| Crystal | Space group | Method | Volume [Å³/atom] | lab value |
|---|---|---|---|---|
| LaScSb | P4/nmm | r2SCAN+rVV10 | 28.4 | - |
| CuHTe | P-1 | r2SCAN+rVV10 | 18.8 | - |
| I6Li2PbSr | R3 | r2SCAN+rVV10 | 37.1 | - |
| PbS4Yb2 | Pnma | r2SCAN+rVV10 | 24.2 | - |
| K3BiCd2O6 | C2/m | r2SCAN | 15.2 | - |
| GeTe4V | Cmc2_1 | r2SCAN+rVV10 | 27.9 | - |
| Rb2Tl2PtO6 | C2/m | r2SCAN | 17.1 | - |
| MnNp2Rb2Te6 | C2/m | r2SCAN+rVV10 | 38.4 | - |
| O6Sb2Zn | P4_2/mnm | r2SCAN | 11.3 | volume 11.19 Å³/atom (diffraction) |
| RbNaHg2Sb2 | P-3m1 | r2SCAN+rVV10 | 31.2 | - |
| BaMg2CrN4 | Pmn21 | r2SCAN | 14.2 | - |
| AuV15 | Pmmm | r2SCAN | 13.6 | - |
| AlGa2 | Cmmm | r2SCAN | 16.9 | - |
| AgMg4 | R-3m | r2SCAN | 21.0 | - |
| Cs4F12KPb3 | Im-3m | r2SCAN | 21.9 | - |
| AsC2Hf4Sb | P-6m2 | r2SCAN | 16.6 | - |
| Ni3Pt | P6_3/mmc | r2SCAN | 11.9 | - |
| LiCa3Sb2H | Pnma | r2SCAN | 24.1 | - |
| BFeMo | Cmcm | r2SCAN | 10.8 | - |
| rock-salt EuSe | Fm-3m | r2SCAN+rVV10 | 28.1 | volume 29.66 Å³/atom (diffraction) |
| CsTl2SeF | P21/m | r2SCAN+rVV10 | 31.0 | - |
| InLaMg2Sn | I4mm | r2SCAN | 26.6 | - |
| BiHgK2O4 | C2 | r2SCAN | 17.9 | - |
| CrS2 | R-3m | r2SCAN+rVV10 | 18.1 | - |
| C3OS4Y8 | R-3m | r2SCAN | 18.5 | - |
| CrFeIr | P-6m2 | r2SCAN | 13.0 | - |
| Ag2CuSb | P4/mmm | r2SCAN | 17.8 | - |
| As4Cu3HNa5O16 | P-1 | r2SCAN+U | 12.3 | - |
| AcF7Ir | P2_1 | r2SCAN | 16.9 | - |
| ordered Zr0.1875Ti0.8125 | Amm2 | r2SCAN | 18.5 | - |
| TlPb8O4Br9 | P4/n | r2SCAN+rVV10 | 28.1 | - |
| CdF6Pb | R-3 | r2SCAN | 15.6 | - |